Calculated properties

When Ni3Ga (space group I4/mmm) is calculated with r²SCAN, the unit cell dimension a is 3.642 Å, the unit-cell parameter c is 6.669 Å, the density is 9.229 g/cc, the nearest-neighbor distance averaged over all atoms is 2.469 Å, the shortest center-to-vertex distance in the Ga coordination polyhedron is 2.469 Å and the longest Ga–X distance (X = first-shell neighbor) is 2.575 Å.
We ran HSE on Mg2CuInSe4 (space group I-4) (at p = 6 GPa) and found that its unit cell dimension a is 5.704 Å, its unit-cell parameter c is 11.47 Å, its density is 4.832 g/cc, its nearest-neighbor distance averaged over all atoms is 2.428 Å and its ⟨d⟩ from the In site to its 4 NNs is 2.542 Å.
When Ti5Fe4Au (space group P4/mmm) is calculated with GGA-PBEsol, the unit cell dimension a is 2.902 Å, the unit-cell parameter c is 15.72 Å, the density is 8.278 g/cc and the nearest-neighbor distance averaged over all atoms is 2.556 Å.
When Sn9Si7 (space group P3m1) (at p = 2 GPa) is calculated with r²SCAN, the unit cell dimension a is 4.225 Å, the unit-cell parameter c is 28.12 Å, the density is 4.832 g/cc, the nearest-neighbor distance averaged over all atoms is 2.555 Å, the shortest center-to-vertex distance in the Sn coordination polyhedron is 2.553 Å and the longest Sn–X distance (X = first-shell neighbor) is 2.794 Å.
When FeCo2Pt5 (space group Cmmm) is calculated with r²SCAN, the unit cell dimension a is 7.676 Å, the lattice parameter b is 7.692 Å, the unit-cell parameter c is 3.830 Å, the density is 16.87 g/cc and the nearest-neighbor distance averaged over all atoms is 2.667 Å.
We ran GGA-PBEsol on IrCo4Ni2 (space group R3m) and found that its unit cell dimension a is 2.532 Å, its unit-cell parameter c is 42.24 Å, its density is 11.59 g/cc and its nearest-neighbor distance averaged over all atoms is 2.446 Å.
When CuGaTe2 (space group Pm) (+1.6% biaxial strain in the (001) plane) is calculated with r2SCAN+D3(BJ), the unit cell dimension a is 4.215 Å, the lattice parameter b is 4.186 Å, the unit-cell parameter c is 5.957 Å, the density is 6.141 g/cc, the nearest-neighbor distance averaged over all atoms is 2.641 Å and the shortest center-to-vertex distance in the Ga coordination polyhedron is 2.637 Å. As measured, unstrained CuGaTe2 (chalcopyrite, I-42d) has a density of 5.95 g/cm³ (298 K).
We ran r2SCAN+D3(BJ) on VSnPt2S8 (space group P3m1) and found that its unit cell dimension a is 3.527 Å, its unit-cell parameter c is 21.64 Å, its density is 5.813 g/cc and its nearest-neighbor distance averaged over all atoms is 2.428 Å.
When TaCoAg (space group Cmcm) is calculated with r²SCAN, the unit cell dimension a is 2.939 Å, the lattice parameter b is 15.97 Å, the unit-cell parameter c is 3.913 Å, the density is 12.57 g/cc, the nearest-neighbor distance averaged over all atoms is 2.518 Å and the shortest center-to-vertex distance in the Ag coordination polyhedron is 2.554 Å.
When PdPt5Ge3 (space group Amm2) is calculated with GGA-PBEsol, the unit cell dimension a is 3.535 Å, the lattice parameter b is 11.56 Å, the unit-cell parameter c is 6.675 Å, the density is 15.83 g/cc and the nearest-neighbor distance averaged over all atoms is 2.496 Å.
When A15 Ta3Sn (at p = 4 GPa) is calculated with r²SCAN, the unit cell dimension a is 5.263 Å, the density is 15.07 g/cc, the nearest-neighbor distance averaged over all atoms is 2.709 Å, the shortest center-to-vertex distance in the Ta coordination polyhedron is 2.632 Å, the longest Ta–X distance (X = first-shell neighbor) is 3.223 Å and the volume change is -1.988 %. Measurements on Ta3Sn (A15, Pm-3n) at ambient pressure find a = 5.276 Å.
We ran GGA-PBEsol on Sr2Rh4NiSb3 (space group P-4m2) and found that its unit cell dimension a is 4.346 Å, its unit-cell parameter c is 10.73 Å, its density is 8.283 g/cc and its nearest-neighbor distance averaged over all atoms is 2.721 Å.
When NbGeO4 (space group Cmmm) is calculated with r²SCAN, the unit cell dimension a is 6.546 Å, the lattice parameter b is 6.655 Å, the unit-cell parameter c is 2.907 Å, the density is 6.018 g/cc, the nearest-neighbor distance averaged over all atoms is 1.913 Å and the shortest center-to-vertex distance in the Nb coordination polyhedron is 2.018 Å.
When C18H4Cl4As4S4 (space group P-1) (at p = 1 GPa) is calculated with r2SCAN+D3(BJ), the unit cell dimension a is 6.920 Å, the lattice parameter b is 8.281 Å, the unit-cell parameter c is 9.863 Å, the density is 2.595 g/cc, the nearest-neighbor distance averaged over all atoms is 1.453 Å and the shortest center-to-vertex distance in the H coordination polyhedron is 1.081 Å.
We ran r²SCAN on Zn8AlGa (space group C2/m) (under biaxial strain of -0.5% in the (001) plane) and found that its unit cell dimension a is 22.15 Å, its lattice parameter b is 2.839 Å, its unit-cell parameter c is 4.692 Å, its density is 6.983 g/cc, its nearest-neighbor distance averaged over all atoms is 2.655 Å and its shortest center-to-vertex distance in the Zn coordination polyhedron is 2.628 Å.
We ran r²SCAN on Ni2Pd4Cu3In3 (space group P3m1) (at 3 GPa) and found that its unit cell dimension a is 4.338 Å, its unit-cell parameter c is 10.62 Å, its density is 10.34 g/cc, its nearest-neighbor distance averaged over all atoms is 2.569 Å, its shortest center-to-vertex distance in the Pd coordination polyhedron is 2.564 Å and its longest Pd–X distance (X = first-shell neighbor) is 3.219 Å.
We ran GGA-PBEsol on Co2Ag2Ir3 (space group Cm) (under biaxial strain of -1.6% in the (001) plane) and found that its unit cell dimension a is 9.036 Å, its lattice parameter b is 2.650 Å, its unit-cell parameter c is 7.955 Å, its density is 15.91 g/cc, its nearest-neighbor distance averaged over all atoms is 2.546 Å and its shortest center-to-vertex distance in the Ir coordination polyhedron is 2.502 Å.
We ran r²SCAN on Pd2PtB2 (space group C2) and found that its unit cell dimension a is 9.081 Å, its lattice parameter b is 5.744 Å, its unit-cell parameter c is 5.402 Å, its density is 11.74 g/cc, its nearest-neighbor distance averaged over all atoms is 2.142 Å and its β (conventional cell) is 120.4 °.
We ran r²SCAN on LaPtAlO6 (space group P312) and found that its unit cell dimension a is 5.075 Å, its unit-cell parameter c is 5.214 Å, its density is 6.525 g/cc, its nearest-neighbor distance averaged over all atoms is 1.962 Å, its shortest center-to-vertex distance in the La coordination polyhedron is 2.431 Å and its longest La–X distance (X = first-shell neighbor) is 2.431 Å.
We ran r²SCAN on SrCoGaO6 (space group P312) and found that its unit cell dimension a is 5.016 Å, its unit-cell parameter c is 5.364 Å, its density is 4.436 g/cc and its nearest-neighbor distance averaged over all atoms is 1.910 Å.
We ran HSE on CuPS3 (space group P4_2/mnm) (at p = 2 GPa) and found that its unit cell dimension a is 5.208 Å, its unit-cell parameter c is 14.93 Å, its density is 3.129 g/cc, its nearest-neighbor distance averaged over all atoms is 2.076 Å, its shortest center-to-vertex distance in the P coordination polyhedron is 1.999 Å and its longest P–X distance (X = first-shell neighbor) is 2.097 Å. Experimentally, CuPS3 (P42/mnm) at ambient pressure has a = 5.256, c = 15.066 Å (X-ray diffraction).
When Cu3VSe2Te2 (space group Cmm2) (Cmm2 ordering) is calculated with HSE, the unit cell dimension a is 8.055 Å, the lattice parameter b is 8.411 Å, the unit-cell parameter c is 5.811 Å, the density is 5.523 g/cc and the nearest-neighbor distance averaged over all atoms is 2.409 Å.
We ran r²SCAN on Cd7S5SeTe (space group R3m) (at p = 1.5 GPa) and found that its unit cell dimension a is 3.912 Å, its unit-cell parameter c is 67.68 Å, its density is 6.406 g/cc, its nearest-neighbor distance averaged over all atoms is 2.747 Å, its shortest center-to-vertex distance in the Cd coordination polyhedron is 2.714 Å and its longest Cd–X distance (X = first-shell neighbor) is 2.976 Å.
We ran PBE+U on Rb2Mn3O4 (space group C2/c) and found that its unit cell dimension a is 15.80 Å, its lattice parameter b is 6.818 Å, its unit-cell parameter c is 5.976 Å and its β (conventional cell) is 102.4 °.